Calculated properties

crystal  symmetry  case  functional  remark  result  measured
Nb3 S8 Ta3  Pm  -  HSE06  -  calculated VBM–CBM gap 0.00 eV  -
In4PAs3  Pmn21  -  PET-MAD-S 1.6 (machine-learned potential)  -  θ$_{D}$ from the mean sound velocity 239.5 K  -
Al7 As8 Ga1  Amm2  neutral Al vacancy (site 2 of 4), 64-atom cell  r2SCAN  -  net magnetic moment of the simulation cell (spin only) 3 Bohr magnetons; maximum local spin moment 0.325 Bohr magnetons  -
P1 Pd5 Zn1  P4/mmm  As-on-P substitution, 1 in 4  HSE06  -  electronic DOS in a window of about ±0.4 eV centered on the Fermi energy 0.275 states/eV per atom  -
SrRuO$_{3}$ (SRO)  Imma  -  r2SCAN  -  electronic DOS in a window of about ±0.4 eV centered on the Fermi energy 0.291 states/eV per atom; spin polarisation near the Fermi level -85.19 %; maximum local spin moment 1.427 Bohr magnetons  SrRuO3 (Pnma): ordered moment 1.4 μB (for Ru, neutron powder diffraction)
Ir3 Ru1 Sc4  I4/mmm  neutral Ru-on-Ir antisite defect (site 2 of 2), 32-atom cell  PBEsol  -  electronic DOS in a window of about ±0.4 eV centered on the Fermi energy 0.343 states/eV per atom  -
scheelite-type scandium vanadate  I4$_{1}$/a  Cu-on-vanadium substitution, 1 in 10  r2SCANh  doubtful  calculated widest band gap in the vicinity of the Fermi level 0.948 eV  undoped ScVO4 (I41/amd): optical gap 3.49 eV (77 K, lowest band of the luminescence excitation spectrum)
In1 K1 S1  Cmcm  -  PET-OMAD-S (machine-learned potential)  -  mean atomic volume 29.0 Å³ per atom  -